Calculated properties

When Ga4SeS3 (P3m1) is calculated with PBE+D3(BJ), the lowest optical phonon at the zone centre (negative if imaginary) is 21.37 cm⁻¹. We ran GGA-PBEsol on PbSn4Te5 (I4/mmm) and found that its volume is 31.6 Å³/atom. We ran SevenNet-l3i5+D3(BJ) (machine-learned potential) on rhombohedral In₃ScO₆ (R3) and found that its lowest optical phonon at the zone centre (negative if imaginary) is 129.1 cm⁻¹. We ran BLYP on SrAgSCl (P4/nmm) and found that its hole mass (harmonic mean over directions) is 0.970 m_e. We ran PBE+D3(BJ) on CdZnSe2 (P3m1) and found that its electron effective mass is 0.07 m_e. When In5Cl9 (R-3c) (+2.4% biaxial strain in the (0001) plane, other dimensions held) is calculated with GGA-PBEsol (remark: doubtful), the hole mass (harmonic mean over directions) is 3.184 m_e. We ran HSE06@PBE on Mg3ZnS4 (C2/m) (+1.2% biaxial strain in the (010) plane) and found that its computed band gap is 2.61 eV. We ran r²SCAN on rhombohedral CdZrO₃ (R3c) (remark: without LO-TO splitting) and found that its highest zone-center phonon is 750 cm-1. When AuIn3 (P63/mmc) is calculated with LDA (VWN), the density of states within about 0.2 eV of the Fermi level is 0.412 states/eV per atom. We ran GGA-PBE on monoclinic HfO₂ (-1.5% biaxial strain parallel to (100)) and found that its longest distance from Hf to its first shell of neighbours is 2.244 Å and its strain normal to the (100) plane is 1.105 %. When tetragonal YbNi₂SiGe (I4mm) is calculated with GGA-PBE, the formation energy is -0.67 eV/atom. We ran PET-OMat-S+D3(BJ) (machine-learned potential) on rhombohedral Ti₂Ni₂InP (R3m) (in the Ti₂Ni₂AlP lattice) and found that its bulk modulus is 198 GPa. When BaPd2PAs (P4mm) is calculated with GGA-PBEsol, the formation energy is -0.80 eV/atom. When rhombohedral HfNbCN (R3m) (external pressure of 5 GPa) is calculated with GGA-PBE, the lattice constant a is 3.173 Å, the lattice constant c is 15.64 Å, the density is 10.87 g/cm³, the mean distance to the nearest neighbour is 2.234 Å and the mean distance from the Nb site to its 6 nearest neighbours is 2.242 Å. When a sheet of ScInSe2Te is calculated with HSE06+D3(BJ) (remark: doubtful), the ionization potential is 5.27 eV. We ran GGA-PBE on HfGe2SiO8 (Pmmm) and found that its bulk modulus is 209 GPa. We ran DFT-LDA on Au (external pressure of 5 GPa) and found that its volume is 16.2 Å³/atom. Experiment gives Au (Fm-3m) at ambient pressure a volume of 16.88 Å³/atom (293 K, diffraction). We ran r2SCAN+rVV10 on monoclinic Al₂B₄N₅P (Cm) (external pressure of 1 GPa) and found that its density of states within about 0.4 eV of the Fermi level is 0.081 states/eV per atom. We ran GGA-PBEsol on cubic MnFeCr₄S₈ (F4̄3m) (uniaxially strained by -1% along [110]) (remark: not the ground state) and found that its volume is 17.2 Å³/atom. We ran SevenNet-0 (machine-learned potential) on tetragonal MgCdGe (I4̄m2) (remark: doubtful: it relaxed to a cell whose proportions differ from the given one's by over 8%) and found that its elastic constant C11 is 68.64 GPa, its elastic constant C12 is 21.64 GPa, its elastic constant C13 is 39.72 GPa, its elastic constant C33 is 79.58 GPa and its elastic constant C44 is -24.68 GPa. We ran GW (G0W0@PBE) on trigonal InGaPAs (P3m1) (uniaxially strained by -3% along [0001]) and found that its computed smallest direct gap is 0.578 eV. We ran GGA-PBE on tetragonal CeCu₂Ge₂ (I4/mmm) (+0.75% biaxial strain parallel to (001)) (remark: doubtful) and found that its density of states within about 0.2 eV of the Fermi level is 1.285 states/eV per atom and its spin polarisation near the Fermi level is 71.60 %. We ran GGA-PBE on rhombohedral K₂CdSe₂O₆ (R3̄m) (+0.5% biaxial strain parallel to (0001)) and found that its energy relative to the unstrained cell is 0.207 meV/atom and its mean in-plane stress, positive in tension is 0.569 GPa. We ran PW91 on rock-salt SnSe (Fm3̄m) and found that its longitudinal speed of sound in a polycrystal is 3.908 km/s, its transverse speed of sound in a polycrystal is 2.241 km/s and its elastic Debye temperature is 242.7 K. Experimentally, SnSe (Pnma) has a longitudinal speed of sound of 2730 m/s (ultrasonic pulse echo) and a transverse speed of sound of 1250 m/s (ultrasonic pulse echo). Experimentally, SnSe (orthorhombic, Pnma) has a Debye temperature of 210 K (80 K).